compound & symmetry & theory & volume [Å³ per atom] & experiment \\
\hline
BaSr3H6N2Se12 & P-6 & PBE & 23.1 & - \\
rock-salt lead(II) selenide & - & LDA & 27.7 & volume 28.71 Å³/atom (diffraction) \\
KNN & P4/mmm & PBEsol & 12.5 & - \\
Hf3MoW2N6 & P3 & PBEsol & 11.4 & - \\
YScNb2O8 & P2 & SevenNet-0 (machine-learned potential) & 12.7 & - \\
Zr3Sn3N8 & R-3m & PET-OMat-S (machine-learned potential) & 13.8 & - \\
Al3PAs2 & P3m1 & PET-MAD-S 1.6 (machine-learned potential) & 22.1 & - \\
Mg5CdTe5Se & P31m & PBE & 33.4 & - \\
Fe3Co2Ni7 & P2/m & MEAM (force field) & 11.2 & - \\
cristobalite-like GeSe2 & I-42d & PET-OMat-S (machine-learned potential) & 30.0 & - \\
ScGaN2 & C2/m & PET-OMAD-S (machine-learned potential) & 10.3 & - \\
Eu4Se3S & Pm-3m & PBEsol & 25.7 & - \\